Compound, Symmetry, System, Method, Remark, Result, expt.
Ru4AlGe3, Im-3m, -, PET-OMAD-S (machine-learned potential), -, bulk modulus 215 GPa, -
Sn2GeSTe2, P3m1, -, r²SCAN, doubtful: it includes the strain energy of another functional's geometry, formation energy -0.20 eV per atom, -
molybdenum mononitride, P63/mmc, "neutral N vacancy, 32-atom cell, Mo-rich", PBE, doubtful: it includes the strain energy of another functional's geometry, formation energy 0.32 eV, -
HfNbS4, P2/m, -, PBE+D3(BJ), -, lattice constant a 5.732 Å; lattice constant b 3.445 Å; lattice constant c 6.004 Å, -
Cs2PbSnBrCl5, P4/mmm, -, PET-OMAD-S (machine-learned potential), doubtful: the cell and its end members may not have kept one structure, energy of mixing from Cs2PbSnBr6 and Cs2PbSnCl6 in the P4/mmm structure 0.809 meV/atom, -
W2MoGe2Si4, Imm2, "(010) surface, 19.6 Å film", PBE, -, surface energy 2.16 J/m², -
InGaAl2O6, R3, "neutral In vacancy, 40-atom cell, from the pure elements", PBE, -, formation energy 7.45 eV, -
pyrite-type platinum diphosphide, Pa-3, -, r²SCAN, -, volume 15.6 Å³ per atom, volume 15.40 Å³/atom (diffraction)
Hg2P3Cl, C2/c, "(001) surface, 11.2 Å film", PBEsol, -, mean distance to the nearest neighbour 2.399 Å; distance between the film's outermost nuclei 10.36 Å; shortest distance between two atoms 2.135 Å, -
Hf2Zr2TiN5, Immm, -, PBEsol, -, density of states within about 0.4 eV of the Fermi level 0.343 states/eV per atom, -
L12 VIr3, -, "neutral H interstitial defect, 32-atom cell", r²SCAN, -, largest shift of a host atom 0.104 Å, -
AgCuNiAl, F-43m, "neutral Ag-on-Cu antisite, 32-atom cell", LDA, -, density of states within about 0.4 eV of the Fermi level 0.405 states/eV per atom, -
ScAlN2, -, "(110) film, about 8 Å thick ({100} on the underlying cubic axes), with Y for the outermost Sc", HSEsol, -, ionization energy 2.40 eV, -
hafnium titanate, P-421m, "neutral Hf vacancy, 24-atom cell, from the pure elements", PBEsol, -, formation energy 16.52 eV, -
K2PtC2, P-3m1, "(11-20) surface, 10.2 Å film", PBEsol, -, surface energy 0.40 J/m², -
HfTiV2O8, P1, -, r²SCAN, -, magnetic moment 0.17 μB per atom, -